Simulation summary

YVO4 [I41/amd] / r2SCAN / lattice thermal conductivity along a at 300 K by the Boltzmann equation in r2SCAN: 8.09 W/(m K) / lattice thermal conductivity along b at 300 K by the Boltzmann equation in r2SCAN: 8.09 W/(m K) / lattice thermal conductivity along c at 300 K by the Boltzmann equation in r2SCAN: 11.51 W/(m K) / free path beyond which half of the heat is carried at 300 K by the Boltzmann equation in r2SCAN: 23.9 nm / mean lattice thermal conductivity with one isotope of each element at 300 K by the Boltzmann equation in r2SCAN: 9.24 W/(m K) / share of the heat-carrying phonons' scattering that is by four-phonon collisions at 300 K by the Boltzmann equation in r2SCAN: 8.1 %; vs experiment: thermal conductivity = 8.9 W/(m K) (in the basal plane, 295 K, quasi-one-dimensional flash method), thermal conductivity = 9.5 W/(m K) (single crystal, along c, undoped, approximate literature average)
CrGeSe3 [R-3] / r2SCAN+rVV10 (remark: without scattering by spins) / lattice thermal conductivity along a at 300 K by the Boltzmann equation in r2SCAN: 19.28 W/(m K) / lattice thermal conductivity along b at 300 K by the Boltzmann equation in r2SCAN: 19.28 W/(m K) / lattice thermal conductivity along c at 300 K by the Boltzmann equation in r2SCAN: 2.04 W/(m K) / mean lattice thermal conductivity with one isotope of each element at 300 K by the Boltzmann equation in r2SCAN: 14.01 W/(m K) / lattice thermal conductivity in r2SCAN with dispersion forces at 300 K in the best direction: 19.3 W/(m K)
CaGeO3 [C2/c] / r2SCAN / lattice thermal conductivity along a at 300 K by the Boltzmann equation in r2SCAN: 4.64 W/(m K) / lattice thermal conductivity along b at 300 K by the Boltzmann equation in r2SCAN: 3.74 W/(m K) / lattice thermal conductivity along c at 300 K by the Boltzmann equation in r2SCAN: 6.18 W/(m K) / free path beyond which half of the heat is carried at 300 K by the Boltzmann equation in r2SCAN: 18.5 nm / mean lattice thermal conductivity with one isotope of each element at 300 K by the Boltzmann equation in r2SCAN: 4.96 W/(m K) / share of the heat-carrying phonons' scattering that is by four-phonon collisions at 300 K by the Boltzmann equation in r2SCAN: 8.4 %
MgGa2SiAs4 [I-42m] / r2SCAN / lattice thermal conductivity along a at 300 K by the Boltzmann equation in r2SCAN: 21.41 W/(m K) / lattice thermal conductivity along b at 300 K by the Boltzmann equation in r2SCAN: 21.41 W/(m K) / lattice thermal conductivity along c at 300 K by the Boltzmann equation in r2SCAN: 20.64 W/(m K) / free path beyond which half of the heat is carried at 300 K by the Boltzmann equation in r2SCAN: 230.0 nm / mean lattice thermal conductivity with one isotope of each element at 300 K by the Boltzmann equation in r2SCAN: 21.41 W/(m K) / share of the heat-carrying phonons' scattering that is by four-phonon collisions at 300 K by the Boltzmann equation in r2SCAN: 9.3 %
S3TeW2 [P3m1] / r2SCAN+rVV10 / lattice thermal conductivity along a at 300 K by the Boltzmann equation in r2SCAN: 90.35 W/(m K) / lattice thermal conductivity along b at 300 K by the Boltzmann equation in r2SCAN: 90.35 W/(m K) / lattice thermal conductivity along c at 300 K by the Boltzmann equation in r2SCAN: 1.27 W/(m K) / free path beyond which half of the heat is carried at 300 K by the Boltzmann equation in r2SCAN: 228.0 nm / mean lattice thermal conductivity with one isotope of each element at 300 K by the Boltzmann equation in r2SCAN: 73.35 W/(m K) / share of the heat-carrying phonons' scattering that is by four-phonon collisions at 300 K by the Boltzmann equation in r2SCAN: 4.5 %
O20Sn9Ti [C2/m] / r2SCAN / lattice thermal conductivity along a at 300 K by the Boltzmann equation in r2SCAN: 26.06 W/(m K) / lattice thermal conductivity along b at 300 K by the Boltzmann equation in r2SCAN: 23.43 W/(m K) / lattice thermal conductivity along c at 300 K by the Boltzmann equation in r2SCAN: 21.70 W/(m K) / free path beyond which half of the heat is carried at 300 K by the Boltzmann equation in r2SCAN: 72.6 nm / mean lattice thermal conductivity with one isotope of each element at 300 K by the Boltzmann equation in r2SCAN: 24.53 W/(m K) / share of the heat-carrying phonons' scattering that is by four-phonon collisions at 300 K by the Boltzmann equation in r2SCAN: 3.5 %
InO3Si [P-31m] / r2SCAN / lattice thermal conductivity along a at 300 K by the Boltzmann equation in r2SCAN: 21.09 W/(m K) / lattice thermal conductivity along b at 300 K by the Boltzmann equation in r2SCAN: 21.09 W/(m K) / lattice thermal conductivity along c at 300 K by the Boltzmann equation in r2SCAN: 23.09 W/(m K) / free path beyond which half of the heat is carried at 300 K by the Boltzmann equation in r2SCAN: 296.5 nm / mean lattice thermal conductivity with one isotope of each element at 300 K by the Boltzmann equation in r2SCAN: 21.82 W/(m K) / share of the heat-carrying phonons' scattering that is by four-phonon collisions at 300 K by the Boltzmann equation in r2SCAN: 7.0 %
La3O12Sc4Y [Pm] / r2SCAN / lattice thermal conductivity along a at 300 K by the Boltzmann equation in r2SCAN: 4.18 W/(m K) / lattice thermal conductivity along b at 300 K by the Boltzmann equation in r2SCAN: 3.88 W/(m K) / lattice thermal conductivity along c at 300 K by the Boltzmann equation in r2SCAN: 3.55 W/(m K) / free path beyond which half of the heat is carried at 300 K by the Boltzmann equation in r2SCAN: 61.8 nm / mean lattice thermal conductivity with one isotope of each element at 300 K by the Boltzmann equation in r2SCAN: 3.87 W/(m K) / share of the heat-carrying phonons' scattering that is by four-phonon collisions at 300 K by the Boltzmann equation in r2SCAN: 9.4 %
monoclinic Ga2Se3 / r2SCAN / lattice thermal conductivity along a at 300 K by the Boltzmann equation in r2SCAN: 5.63 W/(m K) / lattice thermal conductivity along b at 300 K by the Boltzmann equation in r2SCAN: 4.42 W/(m K) / lattice thermal conductivity along c at 300 K by the Boltzmann equation in r2SCAN: 6.16 W/(m K) / free path beyond which half of the heat is carried at 300 K by the Boltzmann equation in r2SCAN: 80.7 nm / mean lattice thermal conductivity with one isotope of each element at 300 K by the Boltzmann equation in r2SCAN: 5.37 W/(m K) / share of the heat-carrying phonons' scattering that is by four-phonon collisions at 300 K by the Boltzmann equation in r2SCAN: 10.0 %; vs experiment: Ga2Se3 (defect zinc blende, F-43m): thermal conductivity = 0.51 W/(m K) (lattice part); Ga2Se3 (sphalerite, F-43m): thermal conductivity = 0.51 W/(m K) (300 K, lattice part)
kesterite-type Cu2S4SnZn / r2SCAN / lattice thermal conductivity along a at 300 K by the Boltzmann equation in r2SCAN: 9.44 W/(m K) / lattice thermal conductivity along b at 300 K by the Boltzmann equation in r2SCAN: 9.44 W/(m K) / lattice thermal conductivity along c at 300 K by the Boltzmann equation in r2SCAN: 9.51 W/(m K) / free path beyond which half of the heat is carried at 300 K by the Boltzmann equation in r2SCAN: 201.9 nm / mean lattice thermal conductivity with one isotope of each element at 300 K by the Boltzmann equation in r2SCAN: 9.56 W/(m K) / share of the heat-carrying phonons' scattering that is by four-phonon collisions at 300 K by the Boltzmann equation in r2SCAN: 16.8 %; vs experiment: thermal conductivity = 4.72 W/(m K) (300 K), thermal conductivity = 5.1 W/(m K) (single crystal, 295 K, 3-omega method)
ZnSnF6 [R-3] / r2SCAN / lattice thermal conductivity along a at 300 K by the Boltzmann equation in r2SCAN: 4.46 W/(m K) / lattice thermal conductivity along b at 300 K by the Boltzmann equation in r2SCAN: 4.46 W/(m K) / lattice thermal conductivity along c at 300 K by the Boltzmann equation in r2SCAN: 6.62 W/(m K) / free path beyond which half of the heat is carried at 300 K by the Boltzmann equation in r2SCAN: 15.1 nm / mean lattice thermal conductivity with one isotope of each element at 300 K by the Boltzmann equation in r2SCAN: 5.21 W/(m K) / share of the heat-carrying phonons' scattering that is by four-phonon collisions at 300 K by the Boltzmann equation in r2SCAN: 12.2 %
AlSe3Y [Pm] / r2SCAN / lattice thermal conductivity along a at 300 K by the Boltzmann equation in r2SCAN: 0.70 W/(m K) / lattice thermal conductivity along b at 300 K by the Boltzmann equation in r2SCAN: 2.87 W/(m K) / lattice thermal conductivity along c at 300 K by the Boltzmann equation in r2SCAN: 0.96 W/(m K) / free path beyond which half of the heat is carried at 300 K by the Boltzmann equation in r2SCAN: 8.3 nm / mean lattice thermal conductivity with one isotope of each element at 300 K by the Boltzmann equation in r2SCAN: 1.57 W/(m K) / share of the heat-carrying phonons' scattering that is by four-phonon collisions at 300 K by the Boltzmann equation in r2SCAN: 23.2 %